Computed values

W$_{3}$Mo (space group P4/mmm) was studied in LAK, where its D(E) averaged from about 0.2 eV below to about 0.2 eV above E$_{F}$ equals 0.423 states/eV per atom and its ⟨v$_{F}$⟩ equals 6.458 10⁵ m/s. Experimentally, AgAlSe2 (I-42d) has a volume of 23.83 Å³/atom (diffraction). chalcopyrite silver aluminium selenide was studied in DFT-PBEsol, where its volume per atom equals 24.0 Å3/atom. Within DFT-PBEsol, Cd$_{3}$ZnS$_{3}$Te (space group Pm) (+1% biaxial strain parallel to (010)) is found to have a computed E$_{g}$ (direct) of 0.616 eV. Fe$_{3}$Cd (space group Cmmm) was studied in DFT-PBEsol (remark: doubtful: a reported test of magnetic order or of stability may not show what is said of it), where its maximum spin magnetic moment on a single atom equals 2.528 μB.